Computed values

formula; symmetry; case; functional; result; measured
SbCl₅; P2₁/c; -; LDA; hole mass (harmonic mean over directions) 2.240 m_e; -
Mg₂NiAl; P6₃/mmc; ε_[11̄00] = -0.75%, uniaxial; r²SCAN; mean transverse strain 0.243 %; -
Pb₂ScBiO₆; Fm3̄m; -; LAK; mean electron mass 0.46 m_e; -
LuScCu₂O₂Se₂; P4mm; -; HSE06; "lattice constant a 3.761 Å; lattice constant c 8.760 Å; density 7.196 g/cm³; mean distance to the nearest neighbour 2.314 Å; shortest distance from Lu to its first shell of neighbours 2.203 Å; longest distance from Lu to its first shell of neighbours 2.203 Å"; -
Al₄BN₄As; R3m; at 1 GPa; LDA; density of states within about 0.2 eV of the Fermi level 0.087 states/eV per atom; -
Mg₂MoInO₆; R3; biaxially strained by +1% in the (0001) plane; MS1; "largest spin moment on one atom 0.857 μB; energy relative to the unstrained cell 1.964 meV/atom; mean in-plane stress, positive in tension 3.142 GPa"; -
NiCu₃Al; I4mm; at 7.5 GPa; r²SCAN; volume 11.2 Å³/atom; -
Fe3Ni; Immm; at 2 GPa; PBEsol; "density of states within about 0.2 eV of the Fermi level 1.101 states/eV per atom; mean Fermi velocity 2.537 10⁵ m/s; spin polarisation near the Fermi level -43.88 %; largest spin moment on one atom 2.533 μB"; -
SrPdPt2O6; Cmmm; -; M06-SX; computed band gap 2.34 eV; -
Mg₂SiO₄; P3̄m1; biaxially strained by -1.6% in the (0001) plane; rigid-ion Morse (force field); volume 10.5 Å³/atom; unstrained Mg2SiO4 (Pnma): volume = 10.31 Å³/atom (77 K, diffraction)
alpha-SrAl₂O₄; -; biaxially strained by -1.5% in the (010) plane; TM; computed band gap 4.22 eV; unstrained SrAl2O4 (P21): band gap = 6.5 eV
CoV; Pm-3m; +1% uniaxial strain along [110]; PBEsol; net moment 0.91 μB/atom; -
Si₂H₂Cl₄; P2₁/c; -; rMS-RPBEl; computed smallest direct gap 5.125 eV; -
Ag₂CrGaO₄; C2/m; -; r²SCAN; net moment 0.00 μB/atom; -
CaRuCoO₆; P3̄1m; at the lattice parameters of SrRuCoO₆; PBEsol; computed band gap 0.00 eV; -
wurtzite MgSe; P6₃mc; -; MN15; computed smallest direct gap 4.714 eV; MgSe (zinc blende, F-43m): band gap = 4.05 eV (300 K)